Simulation summary

DFT-PBEsol predicts that ordered Hf₀.₅Zr₀.₅O₂ (P4̄m2) (uniaxial strain ε = +3% along [110]) has a volume of 11.2 Å³ per atom.
DFT-PBEsol gives In2GaAlS6 (R3) (R3 order with 50% unlike pairs) a density of 4.377 g/cm³, a mean distance to the nearest neighbour of 2.434 Å, a lattice constant a of 6.325 Å and a lattice constant c of 34.08 Å.
DFT-PBE gives Mg4Zn3O7 (R3m) (at 8 GPa) a volume of 9.4 Å³ per atom.
DFT-PBE predicts that WC₃O₈ (C2) has an energy of formation of -0.95 eV per atom.
DFT-PBE predicts that AgAl₄ (P6̄m2) (-1% (112̄0) biaxial strain) has a calculated band gap of 0.00 eV.
DFT-PBE gives a freestanding sheet of manganese(II) iodide a mean distance to the nearest neighbour of 2.914 Å, a height between the outermost atoms of 3.304 Å, a lattice constant a of 4.158 Å and a mean distance from the I site to its 3 nearest neighbours of 2.914 Å.
DFT-PBE gives BaSrRu2O6 (P4/mmm) (-3% biaxial strain in the (001) plane) a strain normal to the (001) plane of 2.926 %.
DFT-PBEsol predicts that CsCu₂Br₃ (Cmcm) (in the CsCu₂I₃ lattice) has a mean electron mass of 0.34 electron masses.
DFT (r2SCAN) predicts that HfGeSi4N8 (R3m) (-3% biaxial strain in the (10-10) plane) has a mean electron mass of 0.39 electron masses.
MACE-MPA-0 (machine-learned potential) predicts that IrFeCoSi (F4̄3m) has a lowest optical phonon at the zone centre (negative if imaginary) of 171.5 cm⁻¹.
DFT-PBE predicts that zinc-blende gallium nitride has a hole mass (harmonic mean over directions) of 0.332 m_e. In the lab, GaN (phase not stated) shows a hole mass of 0.6 m_e (4 K).
DFT-PBE predicts that ScAlP2 (P3m1) (at 1 GPa) has a lattice constant a of 4.011 Å, a lattice constant c of 6.651 Å, a density of 2.399 g/cm³, a mean distance to the nearest neighbour of 2.419 Å, a shortest distance from Sc to its first shell of neighbours of 2.501 Å and a longest distance from Sc to its first shell of neighbours of 2.602 Å.
DFT (r2SCAN) predicts that Mg2ZnO3 (P63/mmc) has a density of 4.042 g/cm³, a mean distance to the nearest neighbour of 2.007 Å, a lattice constant a of 3.476 Å and a lattice constant c of 12.72 Å.
DFT-PBE gives Ti₂N₂O (Cc) (remark: doubtful) a mean electron mass of 1.49 electron masses.
DFT-PBE gives WGeSi (I4mm) (+1.5% (001) biaxial strain) a lattice constant a of 3.335 Å, a lattice constant c of 8.034 Å, a density of 10.58 g/cm³, a mean distance to the nearest neighbour of 2.639 Å, a shortest distance from W to its first shell of neighbours of 2.665 Å and a longest distance from W to its first shell of neighbours of 2.742 Å.
r2SCAN0 gives Li₃CuC₂O₆ (C2/m) (under an applied pressure of 12 GPa) a calculated smallest direct gap of 4.240 eV.
SevenNet-l3i5 (machine-learned potential) gives Sr2TaSnO6 (P4/mmm) an energy of formation of -2.51 eV per atom.
MACE-MPA-0 (machine-learned potential) gives rock-salt scandium arsenide a volume of 20.7 Å³ per atom. Experiment gives it a volume of 20.39 Å³/atom (diffraction).
PW91 gives ordered Sr₀.₅Ca₀.₅TiO₃ (P4mm) (in the SrPbTi₂O₆ lattice) (remark: doubtful) a mean electron mass of 0.65 electron masses.
PET-OMat-S+D3(BJ) (machine-learned potential) predicts that antimony selenide (Pnma) (-1.5% (100) biaxial strain) has a volume of 26.0 Å³ per atom. When unstrained Sb2Se3 (Pnma) is measured, the volume is 26.92 Å³/atom (diffraction).
DFT-PBEsol predicts that KNbS₃ (R3m) has an energy of formation of -1.02 eV per atom.
LAK gives D022-TiGa3 (I4/mmm) (+1.6% biaxial strain in the (100) plane) a density of states within about 0.2 eV of the Fermi level of 0.307 states/eV per atom and a mean Fermi velocity of 6.446 10⁵ m/s.
DFT-PBE predicts that ordered Hf₀.₂₅Zr₀.₇₅O₂ (Amm2) (-3% biaxial strain parallel to (001), zero out-of-plane strain) has a mean distance to the nearest neighbour of 2.046 Å, a shortest distance from Zr to its first shell of neighbours of 2.044 Å and a longest distance from Zr to its first shell of neighbours of 2.051 Å.
r2SCAN+D3(BJ)-ATM gives CuBiCl₄ (C2/m) an energy of formation of -0.91 eV per atom.
DFT-PBEsol predicts that Cs2AgSbCl6 double perovskite (Fm-3m) (+3% biaxial strain in the (001) plane, other dimensions held) (remark: without LO-TO splitting) has a top optical phonon of 247 cm⁻¹. Experimentally, unstrained Cs2AgSbCl6 (Fm-3m) has a highest zone-centre phonon of 288 cm⁻¹ (powder, Raman).
MACE-MPA-0 (machine-learned potential) gives ordered W₀.₅Mo₀.₅N (Cc) (remark: doubtful) a volume of 9.9 Å³ per atom.
DFT-PBEsol gives a freestanding sheet of lead bromide an ionization potential of 6.90 eV.
DFT (r2SCAN) gives ordered LuSe₀.₇₅S₀.₂₅ (Pm3̄m) an energy of formation of -1.84 eV per atom.
DFT-PBEsol predicts that zirconia (Pca2₁) (remark: without LO-TO splitting) has a top optical phonon of 712 cm⁻¹. In the lab, ZrO2 (monoclinic, P21/c) shows a highest zone-centre phonon of 757 cm⁻¹ (highest Raman-active mode, Raman spectroscopy).
hybrid DFT (HSE06) gives 2H-CuScO2 (P63/mmc) a calculated band gap of 3.77 eV. In experiments on CuScO2 (phase not stated), the optical gap is 3.3 eV.
DFT (r2SCAN) predicts that KVOS (Pmm2) (on the lattice of KVOSe) has a density of states within about 0.2 eV of the Fermi level of 0.221 states/eV per atom, a mean Fermi velocity of 2.587 10⁵ m/s, a spin polarisation near the Fermi level of 100 % and a largest spin moment on one atom of 1.908 μB.
PET-OMAD-S (machine-learned potential) gives rock-salt lanthanum nitride (Fm3̄m) an energy of formation of -1.15 eV per atom. As measured, it has a formation enthalpy of -72 kcal/mol (NaCl type).